Calculated properties

Stillinger-Weber (force field) gives wurtzite CdTe (P6_3mc, No. 186) a lowest optical phonon frequency at Γ (imaginary shown as negative) of 53.31 1/cm. PET-OMAD-S (machine-learned potential) gives In2Ga2P3Sb (Cmm2, No. 35) a lowest optical phonon frequency at Γ (imaginary shown as negative) of 52.34 1/cm. SevenNet-l3i5 (machine-learned potential) gives Ge3N4 (P31c, No. 159) a lowest optical phonon frequency at Γ (imaginary shown as negative) of 106.2 1/cm. SevenNet-0 (machine-learned potential) gives NbCo2Al (P4/mmm, No. 123) a lowest optical phonon frequency at Γ (imaginary shown as negative) of 84.69 1/cm. PBEsol gives Mg3ZnO4 (P4/mmm, No. 123) a lowest optical phonon frequency at Γ (imaginary shown as negative) of 146.2 1/cm. PBE gives CsO3Cl (R3m) (-1.5% biaxial strain in the (11-20) plane) a lowest optical phonon frequency at Γ (imaginary shown as negative) of 58.99 1/cm, a mean clamped-ion dielectric constant of 2.406 and an orientationally averaged refractive index in the long-wavelength limit of 1.551. In experiments on unstrained CsO3Cl (R3m), the refractive index is 1.587 (powder, at 589 nm, in the basal plane, grain immersion in white light). MACE-MPA-0 (machine-learned potential) gives a 2D form of MnCl2 a lowest optical phonon frequency at Γ (imaginary shown as negative) of 117.7 1/cm. MACE-MPA-0 (machine-learned potential) gives MgNb2O6 (P4_2/mnm, No. 136) a lowest optical phonon frequency at Γ (imaginary shown as negative) of -114.4 1/cm. PET-OMat-S (machine-learned potential) predicts that MgCo3O4 (P3m1) has a lowest optical phonon frequency at Γ (imaginary shown as negative) of 59.77 1/cm. PBEsol predicts that YSc2InN4 (I4/mmm, No. 139) has a lowest optical phonon frequency at Γ (imaginary shown as negative) of 107.3 1/cm. PBE predicts that SnSi3 (P-4m2, No. 115) (-1.5% biaxial strain parallel to (001)) has a lowest optical phonon frequency at Γ (imaginary shown as negative) of 95.47 1/cm. LDA predicts that TiSnO4 (Cmmm, No. 65) has a lowest optical phonon frequency at Γ (imaginary shown as negative) of -39.80 1/cm, a mean clamped-ion dielectric constant of 5.748 and an orientationally averaged refractive index in the long-wavelength limit of 2.397. PET-OMAD-S (machine-learned potential) predicts that Li2TaSbO6 (P4/m, No. 83) has a lowest optical phonon frequency at Γ (imaginary shown as negative) of -179.0 1/cm. PBEsol gives c-Na3PS4 (uniaxial strain ε = +4.5% along [111]) a lowest optical phonon frequency at Γ (imaginary shown as negative) of 74.57 1/cm, a mean clamped-ion dielectric constant of 4.359, an orientationally averaged refractive index in the long-wavelength limit of 2.088 and a refractive index difference ne − no of -0.017. PBEsol predicts that WSe3 (P4/nmm) (remark: doubtful) has a lowest optical phonon frequency at Γ (imaginary shown as negative) of -68.59 1/cm. PET-OMAD-S (machine-learned potential) gives Ga3PAs2 (Imm2, No. 44) (uniaxial strain ε = -0.75% along [001]) a lowest optical phonon frequency at Γ (imaginary shown as negative) of 70.49 1/cm. PBEsol gives GaBNAs (P3m1) a lowest optical phonon frequency at Γ (imaginary shown as negative) of 109.9 1/cm. PBEsol predicts that wurtzite CuCl has a lowest optical phonon frequency at Γ (imaginary shown as negative) of 35.33 1/cm. PET-OMat-S (machine-learned potential) gives trigonal Mg3Sb2 (uniaxial strain ε = +1.6% along [0001]) a lowest optical phonon frequency at Γ (imaginary shown as negative) of 70.87 1/cm. PBEsol gives a sheet of WMoS2Se2 (+0.75% biaxial strain in its plane) a lowest optical phonon frequency at Γ (imaginary shown as negative) of 114.6 1/cm. PBE+D3(BJ) predicts that H4MgZnO4 (C2/m) (-0.75% uniaxial strain along [010]) has a lowest optical phonon frequency at Γ (imaginary shown as negative) of 142.2 1/cm. GFN1-xTB (tight binding) gives Ga2AlBAs4 (P3m1, No. 156) ([1-100] axis strained by -4.5%, remaining dimensions unchanged) a lowest optical phonon frequency at Γ (imaginary shown as negative) of 17.36 1/cm. PET-OMAD-S (machine-learned potential) gives tetragonal perovskite BaTiO3 (P = 4 GPa) a lowest optical phonon frequency at Γ (imaginary shown as negative) of -92.19 1/cm. PET-OMAD-S+D3(BJ) (machine-learned potential) predicts that InAl5P6 (P3m1, No. 156) has a lowest optical phonon frequency at Γ (imaginary shown as negative) of 43.69 1/cm. PBE predicts that W2MnFe (P4/mmm, No. 123) has a lowest optical phonon frequency at Γ (imaginary shown as negative) of 112.1 1/cm. r2SCAN gives hcp Sc (P6_3/mmc, No. 194) a lowest optical phonon frequency at Γ (imaginary shown as negative) of 127.8 1/cm. PBEsol predicts that AlGaAs2 (P-4m2, No. 115) (-1.6% biaxial strain parallel to (001)) has a lowest optical phonon frequency at Γ (imaginary shown as negative) of 55.46 1/cm. SevenNet-l3i5 (machine-learned potential) predicts that K3SbO3 (I-43m, No. 217) has a lowest optical phonon frequency at Γ (imaginary shown as negative) of 41.02 1/cm. PET-OMAD-S+D3(BJ) (machine-learned potential) predicts that Ga8Te3Se3S2 (Pm, No. 6) has a lowest optical phonon frequency at Γ (imaginary shown as negative) of 24.32 1/cm. PBEsol gives baddeleyite (ZrO2) a lowest optical phonon frequency at Γ (imaginary shown as negative) of 106.2 1/cm. PBE+D4 gives Cd2SSe (P3m1, No. 156) (P = 0.5 GPa) a lowest optical phonon frequency at Γ (imaginary shown as negative) of 29.41 1/cm. PBEsol gives BaCaZrTiO6 (F-43m) (on the lattice of BaSrZrTiO6) a lowest optical phonon frequency at Γ (imaginary shown as negative) of -155.9 1/cm and a mean clamped-ion dielectric constant of 5.551.